1. Al2SeSCl2 (space group Pm), -1.2% uniaxial strain along [010]: G0W0+BSE median energy of the optical transitions 8.656 eV
2. Mg2LaTaO6 (space group R-3), +3% uniaxial strain along [11-20]: HSE06 hybrid DFT volume 13.0 Å³/atom
3. Y3FeSn (space group Pm-3m): BLYP energy of formation -0.19 eV/atom
4. HfBi (space group P2_13): PET-OMAD-S (machine-learned potential) volume 23.3 Å³/atom
5. PS2 (space group C2/m): r2SCAN+D3(BJ) mean electron mass 0.48 m_e
6. MnNi5Ga2 (space group I4/mmm): DFT (PBEsol) (remark: not the ground state) net moment 0.59 μB/atom
7. V3Ag (space group Pm-3m): r2SCAN meta-GGA density 7.564 g/cm³, mean distance to the nearest neighbour 2.725 Å, lattice constant a 3.854 Å, mean distance from the Ag site to its 12 nearest neighbours 2.725 Å
8. Pt4Cd3Al (space group I4/mmm): HSE06 hybrid DFT (remark: without LO-TO splitting) top optical phonon 247 cm-1
9. Ta2W3Nb2 (space group R-3m): PET-OMat-S (machine-learned potential) elastic constant C44 59.70 GPa, Poisson's ratio (Hill average) 0.384, longitudinal speed of sound in a polycrystal 4.440 km/s, transverse speed of sound in a polycrystal 1.929 km/s, elastic Debye temperature 251.1 K
10. CaIr2In2 (space group I4/mmm), +3% uniaxial strain along [001]: r2SCAN meta-GGA mean transverse strain -1.385 %
11. CrNi6Bi (space group P4/mmm): r2SCAN meta-GGA largest spin moment on one atom 2.877 μB
12. zirconium triselenide (space group P2_1/m): vdW-DF-C09 volume 23.4 Å³/atom; vs measured: volume 23.89 Å³/atom (diffraction)